{"compound": "PbZn3Se2Te2", "space_group": "Pm", "method": "DFT-LDA", "remark": "doubtful", "hole mass (harmonic mean over directions) [m_e]": 0.533}
{"compound": "TaNbO5", "space_group": "Pm", "system": "under biaxial strain of +0.8% in the (001) plane", "method": "DFT (PBEsol)", "energy relative to the unstrained cell [meV/atom]": 2.498, "mean in-plane stress, positive in tension [GPa]": 3.649}
{"compound": "Ba3ZrSn2O9", "space_group": "P4/mmm", "system": "under 4 GPa", "method": "DFT (PBEsol)", "volume [Å³ per atom]": 14}
{"compound": "YSc2N3", "space_group": "P-3m1", "system": "ε = +2% along [0001], all other strain components zero", "method": "DFT (PBEsol)", "energy relative to the unstrained cell [meV/atom]": 6.013, "uniaxial stress, positive in tension [GPa]": 7.860}
{"compound": "chromic chloride", "system": "two-dimensional (2D) nanosheet, +1.5% in-plane biaxial strain", "method": "DFT-LDA", "ionization potential [eV]": 6.6}
{"compound": "HfTiSi2", "space_group": "P21/m", "system": "+3.38% shear strain between [010] and [100]", "method": "DFT (PBEsol)", "calculated band gap [eV]": 0.0}
{"compound": "silicon(IV) oxide", "space_group": "Ima2", "system": "-3.6% (001) biaxial strain, out-of-plane dimension fixed", "measured": "unstrained SiO2 (P42/mnm): optical gap = 8.75 eV (single crystal, 290 K, optical absorption threshold)", "method": "DFT (PBEsol)", "calculated smallest direct gap [eV]": 5.933}
{"compound": "Nb4TaN5", "space_group": "R-3m", "method": "PET-OMat-S (machine-learned potential)", "volume [Å³ per atom]": 11}
{"compound": "B2 GdZn", "measured": "volume = 23.68 Å³/atom (diffraction)", "method": "CHGNet 0.3.0 (machine-learned potential)", "volume [Å³ per atom]": 24}
{"compound": "Hf4SeS3Te4", "system": "two-dimensional (2D) nanosheet, +1% in-plane biaxial strain", "method": "DFT (PBEsol)", "calculated band gap [eV]": 0.0}
{"compound": "BiRuFe2O6", "space_group": "R3", "method": "SevenNet-0 (machine-learned potential)", "elastic constant C44 [GPa]": 39.93, "Poisson's ratio (Hill average)": 0.351, "longitudinal speed of sound in a polycrystal [km/s]": 4.816, "transverse speed of sound in a polycrystal [km/s]": 2.308, "elastic Debye temperature [K]": 336.6}
{"compound": "Mg2SeTe", "space_group": "Pmn21", "method": "PBEsol+D3", "bulk modulus [GPa]": 45}